First-principles data

PBE run on AlGe2TaO6 (space group Fm-3m), at 2.5 GPa finished: CBM effective mass = 0.28 m_e
GW (G0W0@PBE) run on cubic sodium sulfide, +0.8% biaxial strain in the (001) plane finished: calculated bandgap = 4.10 eV
HSE06 run on Ru4Ge3Sn (space group R3) (remark: doubtful: the step to a band edge, which was taken from another method's bands, may not hold here) finished: calculated min. direct gap = 0.482 eV
PBE run on CaPdCoAs2 (space group P-4m2) finished: calculated bandgap = 0.00 eV
PBEsol run on ZrHfSiGe (space group Pmm2) finished: density of electronic states g(E) within roughly 0.2 eV on either side of the Fermi level = 0.379 states/eV per atom
PBE run on Mn6AuAlC2 (space group P4/mmm) finished: magnetization M = 1.13 μB/atom
SevenNet-0 (machine-learned potential) run on Mg2SnSiO6 (space group R3) (remark: without LO-TO splitting) finished: top zone-centre optical mode = 675 cm^-1
PBE run on ZrTi3N4 (space group R-3m), +1.5% biaxial strain in the (0001) plane finished: (0001) out-of-plane strain = -1.095 %
PBEsol run on ZrTiPd2Sn2 (space group P-4m2), at 2 GPa (remark: without LO-TO splitting) finished: top zone-centre optical mode = 234 cm^-1
PBE run on YAlO3 (yttrium orthoaluminate) (space group R3m) finished: E_form = -3.18 eV/atom; vs measured: YAlO3 (perovskite, Pnma): formation enthalpy -1813.4 kJ/mol (298 K)
HSE06 run on AgP2VSe6 (space group C2) finished: maximum spin magnetic moment on a single atom = 1.934 Bohr magnetons
GLLB-SC run on B2O3 (boron oxide) (space group R-3c) finished: CBM effective mass = 0.84 m_e
PBEsol run on Mg6N2PSb (space group P4/mmm) finished: volume = 15.3 Å^3/atom
PBE+D3(BJ) run on HfSSe (space group P-6m2) finished: E_form = -1.32 eV/atom
PBEsol run on HfMoP (space group P-62m) finished: volume = 15.3 Å^3/atom
SevenNet-l3i5 (machine-learned potential) run on Li2AuSn (space group F-43m), +2.4% biaxial strain in the (111) plane, other dimensions held finished: total energy per atom referenced to zero strain = 7.227 meV/atom, average in-plane stress (σ_xx + σ_yy)/2 (tensile > 0) = 2.571 GPa
revPBE run on ZrNbN2 (space group P4/mmm), -1.5% biaxial strain in the (001) plane finished: density of electronic states g(E) within roughly 0.2 eV on either side of the Fermi level = 0.433 states/eV per atom, Fermi velocity averaged over the Fermi surface = 8.461 10⁵ m/s, total energy per atom referenced to zero strain = 10.97 meV/atom, average in-plane stress (σ_xx + σ_yy)/2 (tensile > 0) = -10.18 GPa
PBEsol run on GeSiO4 (space group P-421m), +2.4% biaxial strain in the (100) plane (remark: doubtful) finished: total energy per atom referenced to zero strain = 14.57 meV/atom
PBE run on Mg6SiSnGe (space group Imm2), +1.6% biaxial strain in the (010) plane finished: a-axis lattice constant = 4.698 angstrom, lattice parameter b = 6.481 angstrom, unit-cell parameter c = 14.04 angstrom, density ρ = 2.838 g/cm3, average distance from each atom to its closest neighbor = 2.806 angstrom, shortest Ge–neighbor distance in the first coordination shell = 2.808 angstrom
PBEsol run on ZnCd5Te6 (space group P31m) finished: volume = 33.1 Å^3/atom
PBEsol run on La2FeGaO6 (space group P4/mmm) finished: density ρ = 7.369 g/cm3, average distance from each atom to its closest neighbor = 2.064 angstrom, a-axis lattice constant = 3.819 angstrom, unit-cell parameter c = 7.715 angstrom, average distance from the Ga site to its 6 nearest neighbors = 1.925 angstrom
PBE+rVV10L run on hcp germanium finished: density of electronic states g(E) within roughly 0.2 eV on either side of the Fermi level = 0.442 states/eV per atom
r2SCAN run on Sr3HfTi2O9 (space group P4/mmm), +1.6% biaxial strain in the (110) plane, other dimensions held finished: average distance from each atom to its closest neighbor = 2.151 angstrom, shortest Ti–neighbor distance in the first coordination shell = 1.952 angstrom, distance from titanium to the furthest atom in its first coordination sphere = 2.013 angstrom
HSE06@PBE run on Ba2YTaO6 (barium yttrium tantalate) (space group P4/mmm), -1% uniaxial strain along [110] finished: calculated bandgap = 4.31 eV; vs measured: unstrained Ba2YTaO6 (Fm-3m): band gap 4.6 eV (powder, diffuse reflectance)